Calculated properties

In2O2Te in I4/mmm
functional: PBEsol
density of states within about 0.2 eV of the Fermi energy: 0.212 states/eV per atom

FeB in Pnma
functional: vdW-DF-cx
density of states within about 0.2 eV of the Fermi energy: 0.784 states/eV per atom
spin polarization around the Fermi energy: -76.33 %
highest spin magnetic moment among all atomic sites: 1.131 Bohr magnetons
expt.: ordered moment = 1.1 μB (for Fe, 4 K, magnetisation)

rock-salt ZrN in Fm-3m, external pressure of 10 GPa
functional: optB88-vdW
density of states within about 0.2 eV of the Fermi energy: 0.326 states/eV per atom
⟨vF⟩: 10.38 10⁵ m/s

CoBC in P-6m2, external pressure of 6 GPa
functional: WC
density of states within about 0.2 eV of the Fermi energy: 0.995 states/eV per atom
⟨vF⟩: 1.993 10⁵ m/s
spin polarization around the Fermi energy: -85.09 %
highest spin magnetic moment among all atomic sites: 1.508 Bohr magnetons

Si5C4Ge in P3m1
functional: r²SCAN+rVV10
density of states within about 0.2 eV of the Fermi energy: 0.163 states/eV per atom

GeSn4 in R-3m
functional: TPSS
remark: doubtful
density of states within about 0.2 eV of the Fermi energy: 0.070 states/eV per atom

Ga2PSb in R3m, external pressure of 2 GPa
functional: PBEsol+D3(BJ)
remark: doubtful
density of states within about 0.2 eV of the Fermi energy: 0.034 states/eV per atom

IrPtGe2 in Pmn2_1, external pressure of 9 GPa
functional: r2SCAN
density of states within about 0.2 eV of the Fermi energy: 0.130 states/eV per atom